Simulation summary

Li2AgAl (F-43m, #216) / DFT (r2SCAN) / formation enthalpy: -0.23 eV per atom
HfSSe (C2/m) / DFT (LDA) (remark: doubtful: it includes the strain energy of another functional's geometry) / formation enthalpy: -1.49 eV per atom
BaCaTi2O6 (P4/mmm, #123), external pressure of 8 GPa / DFT (r2SCAN) / calculated electronic band gap: 2.34 eV
CdHgS2 (R3m, #160) / PBE+D3(BJ) / minimum optical phonon frequency ω_min at the Γ point (imaginary modes negative): 26.71 cm⁻¹
HfZrNbN3 (P3m1, #156), +1.5% isotropic strain within the (0001) plane / optB88-vdW / average DOS within approximately ±0.2 eV of the Fermi level: 0.366 states/eV per atom
Ge5Si (Imm2, #44) / optB86b-vdW / V/N: 23.2 Å³/atom
SrFeCO2 (P4/mmm), no spin / MS2 / average DOS within approximately ±0.4 eV of the Fermi level: 0.623 states/eV per atom
Al2GeGa5 (P3m1, #156) / optB88-vdW (remark: doubtful: it includes the strain energy of another functional's geometry) / formation enthalpy: 0.13 eV per atom
CuBiO2 (Immm, #71), -2.25% isotropic strain within the (010) plane / DFT (r2SCAN) / distance from O to its farthest first-shell neighbor: 1.804 Å / perpendicular strain ε⊥ along the (010) normal: 1.188 %
TaNbW2 (C2/c, #15) / WC / average DOS within approximately ±0.4 eV of the Fermi level: 0.710 states/eV per atom
LaYSc2O6 (P4/mmm, #123) / DFT-PBE / calculated smallest direct gap: 2.595 eV
Ge2Ta2O7 (Fd-3m, #227), constrained to the Sn2Ta2O7 lattice / DFT-PBE / mean nearest-neighbor separation: 2.097 Å / average nearest-neighbor distance at the 2-coordinate Ge site: 2.322 Å
In3GaTeSe3 (Pm, #6), -0.75% isotropic strain within the (001) plane / r2SCAN+D3(BJ) / electron effective mass m*: 0.13 mₑ
Cd5S2Se3 (C2/m, #12) / SevenNet-l3i5 (machine-learned potential) / V/N: 22.7 Å³/atom
Ca2BrI3 (P3m1, #156) / SevenNet-l3i5+D3(BJ) (machine-learned potential) / formation enthalpy: -2.02 eV per atom
C54-TiSi2, -1% isotropic strain within the (001) plane / PET-OMat-S (machine-learned potential) / V/N: 13.9 Å³/atom; vs measured: unstrained TiSi2 (Fddd): volume 14.14 Å³/atom (diffraction)
LiAgF4 (P2_1/c, #14), ε_[100] = +1.5%, uniaxial / PET-MAD-S 1.6+D3(BJ) (machine-learned potential) / V/N: 12.7 Å³/atom
Sn3GeO8 (P2, #3), ε_[010] = +2%, uniaxial / DFT-PBEsol (remark: doubtful) / harmonic mean of the directional hole effective masses: 2.756 mₑ
Al2InGaTeSe3, 2D slab, +2% in-plane biaxial strain / PBE0@PBE (remark: doubtful) / E_vac − E_CBM: 3.39 eV
Li3SrAlTe4 (P-43m, #215), ε_biax = +2% in the (001) plane, all other strains zero / HSEsol / calculated electronic band gap: 1.94 eV
NaCuClBr (R3m) / DFT-PBE / electron effective mass m*: 0.27 mₑ
GeTeO4 (Cmmm, #65), constrained to the SnTeO4 lattice / DFT-PBEsol / minimum optical phonon frequency ω_min at the Γ point (imaginary modes negative): -214.2 cm⁻¹
Cd6Se5Te (R3, #146) / PBE0@PBE / calculated electronic band gap: 2.20 eV
RhCoPt2 (C2/m, #12) / DFT-PBE / V/N: 14.3 Å³/atom